1. Nd2CuAlO6 (space group P21/c): HSE06 hybrid DFT (remark: 4f levels left out) calculated band gap E_g 2.46 eV
2. Ni3SiO5 (space group P21/m, no. 11): r²SCAN+U calculated band gap E_g 2.54 eV
3. iron(III) tantalate (space group Pmc21, no. 26): HSE06 hybrid DFT calculated band gap E_g 3.54 eV
4. HfY2Si (space group Cm, no. 8): r2SCAN meta-GGA calculated band gap E_g 0.00 eV
5. Sc3In3N2O6F16 (space group P-1, no. 2), start: r²SCAN: GW (G0W0@r²SCAN) calculated band gap E_g 7.99 eV
6. Cr2IrSe5 (space group Pnma): r²SCAN+rVV10 calculated band gap E_g 0.27 eV
7. AlCa2Li9NF13 (space group I4/mmm, no. 139): HSE06 hybrid DFT calculated band gap E_g 4.10 eV
8. Zn2SiTe4 (space group I-4, no. 82): r²SCAN+rVV10 calculated band gap E_g 1.21 eV
9. NbCo2BaN3 (space group Cc, no. 9): r2SCAN meta-GGA calculated band gap E_g 0.20 eV
10. InPd2Si (space group P21/m, no. 11): r2SCAN meta-GGA calculated band gap E_g 0.00 eV
11. LaPd2Al3 (space group P6/mmm): r2SCAN meta-GGA calculated band gap E_g 0.00 eV [experimental value: band gap 0 eV (a metal, no gap)]
12. Al4Si3 (space group R-3m, no. 166): r2SCAN meta-GGA calculated band gap E_g 0.00 eV